1. orthorhombic Co₃V₂B₂ (Cmmm, no. 65): r²SCAN net magnetic moment μ 0.66 μB per atom
2. tetragonal GaCo₅Ti₂B₂ (P4/mbm, no. 127): r²SCAN net magnetic moment μ 0.15 μB per atom
3. monoclinic MoVSr₂O₆ (P2/m, no. 10): r²SCAN+U net magnetic moment μ 0.00 μB per atom
4. tetragonal CoCrCaP₂ (I-4m2, no. 119): r²SCAN net magnetic moment μ 0.00 μB per atom
5. orthorhombic CeBr₃ (Cmcm, no. 63): r²SCAN+rVV10 net magnetic moment μ 0.00 μB per atom
6. orthorhombic PtNiMgO₄ (Imma, no. 74): r²SCAN+U net magnetic moment μ 0.00 μB per atom
7. rhombohedral GdNa₃I₃Br₃ (R3, no. 146): r²SCAN+rVV10 net magnetic moment μ 0.70 μB per atom
8. Gd4NCl5 (C2/m): r²SCAN net magnetic moment μ 0.00 μB per atom
9. tetragonal FeK₂P₂O₇ (P-42₁m, no. 113): r²SCAN+U net magnetic moment μ 0.00 μB per atom
10. tetragonal Ni₃Co (P4/nmm, no. 129): r²SCAN net magnetic moment μ 1.00 μB per atom [experiment: Ni3Co (alloy, Fm-3m): saturation moment per atom = 0.9625 μB (magnetic induction)]
11. trigonal MnSr₃Sb₂O₉ (P-3m1, no. 164): r²SCAN+U net magnetic moment μ 0.00 μB per atom
12. rhombohedral PtIrBa₃ (R-3m, no. 166): r²SCAN+rVV10 net magnetic moment μ 0.12 μB per atom
13. monoclinic MnMo₂Ti₈ (C2/m, no. 12): r²SCAN net magnetic moment μ 0.00 μB per atom
14. monoclinic IrFeO₄ (P2/c, no. 13): r²SCAN+U net magnetic moment μ 0.52 μB per atom
15. NaAgFeCl4 (I212121): r²SCAN+U net magnetic moment μ 0.00 μB per atom
16. tetragonal Pa₄SrO₁₀ (I4/mmm, no. 139): r²SCAN net magnetic moment μ 0.13 μB per atom
17. AcMo(BO3)2 (R-3): r²SCAN+U net magnetic moment μ 0.30 μB per atom
18. tetragonal RhRb₄O₄ (I4/m, no. 87): r²SCAN net magnetic moment μ 0.00 μB per atom
19. monoclinic InCuF₆ (C2/m, no. 12): r²SCAN+rVV10 net magnetic moment μ 0.00 μB per atom
20. Sc8Ag2Al (C2/m): r²SCAN net magnetic moment μ 0.00 μB per atom
21. monoclinic ScY (Cm, no. 8): r²SCAN net magnetic moment μ 0.00 μB per atom
22. Sr6FeN5 (P63/mcm): r²SCAN net magnetic moment μ 0.00 μB per atom
23. monoclinic Ti₂PuNa₃S₆ (C2/m, no. 12): r²SCAN net magnetic moment μ 0.58 μB per atom
24. tetragonal Ga₄Rh₃NiLa₂ (P-4m2, no. 115): r²SCAN net magnetic moment μ 0.02 μB per atom
25. monoclinic Cu₂TlCs₂Cl₆ (C2/m, no. 12): r²SCAN+rVV10 net magnetic moment μ 0.09 μB per atom
26. ZrVCo4 (F-43m): r²SCAN net magnetic moment μ 1.20 μB per atom
27. Rb4AgPu3O12 (Im-3m): r²SCAN net magnetic moment μ 0.00 μB per atom
28. cubic WCu₃Te₄ (P-43m, no. 215): r²SCAN+rVV10 net magnetic moment μ 0.11 μB per atom
29. Mg2ZrFeRh4 (P4/mmm): r²SCAN net magnetic moment μ 0.53 μB per atom
30. Cs2ScW3O12 (R-3m): r²SCAN net magnetic moment μ 0.06 μB per atom
31. CuPuBr6 (C2/m): r²SCAN+U+rVV10 net magnetic moment μ 0.38 μB per atom
32. rhombohedral Pu₃CaRb₄O₈ (R-3m, no. 166): r²SCAN+U net magnetic moment μ 0.88 μB per atom